DFT results

- cubic SrNbO₃: PBEsol volume 12.9 Å³ per atom [experiment: SrNbO3 (Pnma): volume = 13.07 Å³/atom (diffraction)]
- Ge3 O8 Sn1 (No. 12), +1% uniaxial deformation along [001]: PET-OMat-S+D3(BJ) (machine-learned potential) volume 10.3 Å³ per atom